Simulation summary

Q: What does r2SCAN give for rhombohedral LuO3V (R-3, #148)?
A: The ρ is 7.72 g/cm³, the formation energy with respect to competing phases is 111 meV per atom and the atomization energy per atom is 6.66 eV/atom.

Q: What does r2SCAN give for monoclinic FeOsTe4 (P2/m, #10)?
A: The elastic shear modulus is 80.8 GPa and the Young's modulus is 195 GPa.

Q: What does HSE06 give for BeCO3 (Ama2) (remark: without LO-TO splitting)?
A: The ω_max(Γ) is 1732 cm^-1.

Q: What does r2SCAN+rVV10 give for tetragonal NbO6Re (P4mm, #99)?
A: The ρ is 5.47 g/cm³, the formation energy with respect to competing phases is 23 meV per atom and the atomization energy per atom is 6.17 eV/atom.

Task: estimate the r2SCAN+U result for orthorhombic perovskite CaCoO3 (Pnma).
Answer: maximum local magnetic moment 2.29 Bohr magnetons, net magnetization 0.00 T, Fermi-level spin polarization magnitude 0.0 % and energy change from FM to the most stable non-FM ordering -13 meV per magnetic atom

Q: What does r2SCAN give for tetragonal Mn7Rh3 (I4_1md, #109)?
A: The ΔEf is -0.3 eV/atom.

Q: What does r2SCAN+U give for orthorhombic CuF7FeRb (Amm2, #38)?
A: The maximum local magnetic moment is 4.00 Bohr magnetons, the net magnetization is 0.00 T and the energy change from FM to the most stable non-FM ordering is -170 meV per magnetic atom.

Task: estimate the r2SCAN+rVV10 result for tetragonal BiBr2O2Y (P4mm, #99).
Answer: ΔEf -2.3 eV/atom

Q: What does r2SCAN give for rhombohedral Al2B2Rh9Y5 (R-3m, #166)?
A: The bulk modulus B0 is 158 GPa.

Q: What does r2SCAN+U give for tetragonal Ba7Fe2O10 (I4/mmm, #139)?
A: The average volume per atom is 18 Å³/atom.

Experiment gives Fe2O3 (haematite, R-3c) a density of 5.2 g/cm³.
Task: estimate the r2SCAN+U result for Fe2O3 (C2/c).
Answer: ρ 4.83 g/cm³ and formation energy with respect to competing phases 59 meV per atom

Q: What does PBE give for monoclinic F9Fe2Sb (C2, #5)?
A: The ρ is 3.89 g/cm³, the formation energy with respect to competing phases is 55 meV per atom and the atomization energy per atom is 4.10 eV/atom.

Q: What does r2SCAN give for tetragonal S4ThY2 (P4/mmm, #123)?
A: The total magnetic moment per atom is 0.0 μB per atom.

Experiment gives H2KN (P21/m) a volume of 13.86 Å³/atom (diffraction).
Task: estimate the r2SCAN result for monoclinic H2KN (P2_1/m, #11).
Answer: average volume per atom 13 Å³/atom

Task: estimate the r2SCAN+U result for MnPd2O4 (I41/amd).
Answer: ρ 6.52 g/cm³ and formation energy with respect to competing phases 226 meV per atom

Q: What does r2SCAN+rVV10 give for monoclinic Br3CdCs2I (Cc, #9)?
A: The total magnetic moment per atom is 0.0 μB per atom.